DFT results

At the r²SCAN level, Co1 Ni3 Si8 (space group Pm3̄m, No. 221) (+0.5% biaxial strain in the (001) plane) shows an E_strained − E_unstrained of 0.398 meV/atom and a ⟨σ∥⟩ (tension positive) of 1.133 GPa. At the PBEsol level, Ni1 Pd2 Si6 (space group I4/mmm, No. 139) (on the lattice of Co2NiSi6) shows a mean nearest-neighbour (NN) spacing of 2.285 Å and a ⟨d⟩ from the Pd site to its 8 NNs of 2.341 Å. At the LDA level, Bi3 Sb1 Te6 (space group Pm, No. 6) shows a calculated E_gap of 0.27 eV. At the PET-MAD-S 1.6 (machine-learned potential) level, ordered Ga₀.₅Al₀.₅N (space group P3m1, No. 156) (-1.6% biaxial strain in the (10-10) plane) shows a volume of 10.7 Å^3/atom. Measurements on FeNi (alloy, Fm-3m) find an ordered moment of 2.6 μB (for Fe, neutron diffuse scattering). According to PBEsol, FeNi (space group Pm-3m) has a N(E) within ~0.2 eV of EF of 1.590 states/eV per atom, a ⟨vF⟩ of 2.612 10⁵ m/s, a near-EF spin polarization of -78.43 % and a largest single-site spin moment (m_max) of 2.735 Bohr magnetons. At the SCAN level, Au1 Pt1 Ti2 (space group P4/mmm, No. 123) (remark: doubtful) shows a ⟨vF⟩ of 3.366 10⁵ m/s. At the HSE06@PBE level, a sheet of GeSb2Te4 shows a calculated E_gap of 0.75 eV. According to PBE, B2AsSb (space group R3m) (+1% uniaxial strain along [0001]) has an E_strained − E_unstrained of 1.321 meV/atom and an applied uniaxial stress (σ > 0 for tension) of 2.563 GPa. At the PBEsol level, Ga3Al2P3Bi2 (space group R3m) shows a N(E) within ~0.2 eV of EF of 0.139 states/eV per atom. As measured, unstrained MnS (NaCl type, Fm-3m) has a Debye temperature of 299 K (298 K, diffraction, X-ray Debye-Waller factors). According to PBEsol, MnS (manganese sulfide) (space group P6₃/mmc, No. 194) (on the lattice of MnSe) has a polycrystalline transverse sound velocity of 2.451 km/s and a Debye temperature from elastic constants of 311.4 K. In the lab, unstrained VO2 (monoclinic, P21/c) shows a density of 4.65 g/cm³ (X-ray density). According to PBEsol, VO₂ (vanadium dioxide) (space group I4/mmm, No. 139) (+2% uniaxial strain along [001]) has a lattice constant a of 9.703 Å, a unit-cell parameter c of 5.892 Å, a density of 1.986 g cm⁻³, a mean nearest-neighbour (NN) spacing of 1.764 Å, a d_min(V–first shell) of 1.763 Å and a maximum first-shell bond length around vanadium of 1.765 Å. As measured, Nb1 Ni3 (Pmmn) has a formation enthalpy of -130 kJ/mol (give or take 0.049, by calorimetry). At the LDA level, Nb1 Ni3 (space group Pmmn, No. 59) (remark: doubtful: it includes the strain energy of another functional's geometry) shows an E_form of -0.35 eV atom⁻¹. At the GW (G0W0 from LDA) level, Pt1 Si1 Zr1 (space group F4̄3m, No. 216) (-1.5% biaxial strain in the (001) plane, other dimensions held) shows a calculated E_gap of 1.66 eV. At the LDA level, ordered PbZr₀.₅Ti₀.₅O₃ (space group P4mm, No. 99) shows a calculated minimum direct energy gap of 2.692 eV. At the PBE level, a sheet of Al2InGaTeSe3 (+1% biaxial strain in its plane) (remark: doubtful) shows a conduction band minimum below the vacuum level of 4.00 eV. According to r²SCAN, ordered In₀.₅Al₀.₅As₀.₂₅Sb₀.₇₅ (space group Pmm2, No. 25) (+1.6% biaxial strain in the (100) plane) has a hole effective mass (harmonic mean over directions) of 0.097 m0, an E_strained − E_unstrained of 5.169 meV/atom and a ⟨σ∥⟩ (tension positive) of 1.681 GPa. At the r²SCAN+D3(BJ) level, Cd4 Hg2 Se3 Te3 (space group P3m1, No. 156) shows a volume of 31.6 Å^3/atom. According to PBE, PbNb2O6 (space group R3) has a hole effective mass (harmonic mean over directions) of 2.219 m0. According to RPBE, Ge4 Pd3 Pt1 (space group Pm, No. 6) has a calculated E_gap of 0.00 eV. According to PBE+D3(BJ), Al4Te2SeS (space group P3m1) has a hole effective mass (harmonic mean over directions) of 0.371 m0, a G_VRH of 17.67 GPa, a Young's modulus (Voigt–Reuss–Hill average) of 44.16 GPa, a single-crystal elastic constant C11 of 83.83 GPa and a single-crystal elastic constant C12 of 22.81 GPa. At the MACE-MPA-0 (machine-learned potential) level, Cu3 Fe3 Sb2 (space group P4̄m2, No. 115) shows a G_VRH of 46.16 GPa, a Young's modulus (Voigt–Reuss–Hill average) of 121.9 GPa, a single-crystal elastic constant C11 of 163.2 GPa, a single-crystal elastic constant C12 of 96.28 GPa, a single-crystal elastic constant C13 of 83.67 GPa and a single-crystal elastic constant C33 of 163.8 GPa. At the PBEsol level, Ge1 Ir3 Pt1 Si3 (space group Pm, No. 6) (+2.4% uniaxial strain along [010], other dimensions held) shows a N(E) within ~0.2 eV of EF of 0.306 states/eV per atom, an E_strained − E_unstrained of 6.440 meV/atom and an applied uniaxial stress (σ > 0 for tension) of 5.717 GPa. Experiment gives ScAl2 (Fd-3m) a density of 3.017 g/cm³ (X-ray density) and a = 7.58 Å (powder XRD). According to r²SCAN, C15 ScAl₂ (space group Fd3̄m, No. 227) has a density of 3.045 g cm⁻³, a mean nearest-neighbour (NN) spacing of 2.825 Å, a lattice constant a of 7.557 Å and a ⟨d⟩ from the Sc site to its 16 NNs of 3.168 Å. At the PET-MAD-S 1.6 (machine-learned potential) level, Al6 Se7 (space group P2₁/m, No. 11) shows a wavenumber of the lowest-lying optical phonon at the Brillouin zone centre (negative if imaginary) of -79.42 cm^-1.